{"compound": "CaMg7O8", "space_group": "Fm-3m", "method": "an estimate of Ce³⁺'s light (PBEsol ΔSCF and a learned potential's force constants)", "estimated Ce³⁺ Stokes shift [eV]": 0.10, "estimated bandwidth of each component of the Ce³⁺ emission doublet at 300 K [meV]": 138}
{"compound": "orthorhombic Ga₃SbO₆F₂", "space_group": "Cmmm", "method": "optB86b-vdW", "V/N [Å^3/atom]": 10.8}
{"compound": "hexagonal TlYSe₂", "space_group": "P6₃/mmc", "method": "QSGW", "calculated band gap E_g [eV]": 2.47}
{"compound": "hexagonal Sc₅ZrN₄(21-30) surface", "space_group": "P6₃/mmc", "method": "r²SCAN+rVV10", "E_vac − E_F [eV]": 2.94}
{"compound": "hexagonal TmV₁₇B₃₆", "space_group": "P6/mmm", "method": "DFT-PBEsol", "V/N [Å^3/atom]": 7.8}
{"compound": "tetragonal Mn₁₁Pd₂₁(111) surface", "space_group": "P4/mmm", "method": "DFT (r2SCAN)", "E_surf [J m⁻²]": 1.52}
{"compound": "monoclinic Y₃AuO₆(111) surface", "space_group": "C2/m", "method": "DFT (r2SCAN)", "E_surf [J m⁻²]": 0.90}
{"compound": "tetragonal HfZrAgH₃(105) surface", "space_group": "P4/nmm", "method": "DFT (r2SCAN)", "E_surf [J m⁻²]": 1.55}
{"compound": "orthorhombic Hf₃ZrO₆", "space_group": "Cmm2", "method": "DFT (LDA)", "calculated density [g/cm³]": 11.31, "decomposition energy (negative if stable) [meV per atom]": 28, "density of states at the Fermi energy [per eV per atom]": 0.15}
{"compound": "tetragonal Cs₂MgTe₂", "space_group": "P4₂/mcm", "method": "r²SCAN+rVV10", "V/N [Å^3/atom]": 43.8}
{"compound": "tetragonal Cr₃₁Rh₅Al₄", "space_group": "P4/mmm", "method": "DFT (r2SCAN)", "calculated density [g/cm³]": 7.08, "decomposition energy (negative if stable) [meV per atom]": 10, "cohesive energy E_c [eV per atom]": 3.97, "density of states at the Fermi energy [per eV per atom]": 0.16}
{"compound": "monoclinic ZnSc₄In₂SnS₁₂", "space_group": "P2₁", "method": "DFT (r2SCAN)", "calculated density [g/cm³]": 3.25, "decomposition energy (negative if stable) [meV per atom]": 59, "cohesive energy E_c [eV per atom]": 4.46}